Nb2Ni3Si in P4332 | r2SCAN | B_0: 225 GPa
molybdenum dioxide in Pnma | r2SCAN | B_0: 216 GPa
CsMgAlTe₃ (cesium magnesium aluminum telluride) in C2/c | r2SCAN+rVV10 | B_0: 24 GPa
K₂CuBi intermetallic in Cmcm | r2SCAN | B_0: 18 GPa
K₂ZnNiO₄ (potassium zinc nickel oxide) in P2/c | r2SCAN | B_0: 119 GPa
Ni2RhSi6 in Immm | r2SCAN | B_0: 174 GPa
In₂Se₅ (indium selenide) in P2₁/m | r2SCAN+rVV10 | B_0: 18 GPa
BCs₂InTe₅ in Cc | r2SCAN+rVV10 | B_0: 14 GPa
B₂KO₆TlZn₂ in P1̄ | r2SCAN | B_0: 32 GPa
Ti₃InB (titanium indium boride) in Pm3̄m | r2SCAN | B_0: 131 GPa
Mn₅FeN₂ (manganese iron nitride) in Cmmm | r2SCAN | B_0: 122 GPa
WB6O12 in R-3 | r2SCAN | B_0: 48 GPa
GdSc15O24 in C2 | r2SCAN | B_0: 178 GPa
As₂La₂Pd₈Si₃ in Cmce | r2SCAN | B_0: 123 GPa
CGeLa₃ in Pm3̄m | r2SCAN+rVV10 | B_0: 67 GPa
Rb₆IrAu₅Sb₄ (rubidium iridium gold antimonide) in P2/m | r2SCAN+rVV10 | B_0: 22 GPa
YSc₂Mg₁₂Si (yttrium scandium magnesium silicide) in P2₁/m | r2SCAN | B_0: 43 GPa
kyanite (Al₂O₅Si) | r2SCAN | B_0: 192 GPa; vs experiment: bulk modulus = 184 GPa (kyanite, 300 K)
actinium triiodide in P2₁/m | r2SCAN+rVV10 | B_0: 10 GPa
Ta₇SnO (tantalum tin oxide) in I4̄m2 | r2SCAN | B_0: 213 GPa
BLiSi in F4̄3m | r2SCAN | B_0: 121 GPa
trigonal barium disilicide in P3̄m1 | r2SCAN | B_0: 55 GPa; vs experiment: BaSi2 (Pnma): bulk modulus = 27.9 GPa
ScPdSn intermetallic in F4̄3m | LDA | B_0: 114 GPa
ordered In₂Te₀.₅Se₂.₅ in Imma | r2SCAN+rVV10 | B_0: 48 GPa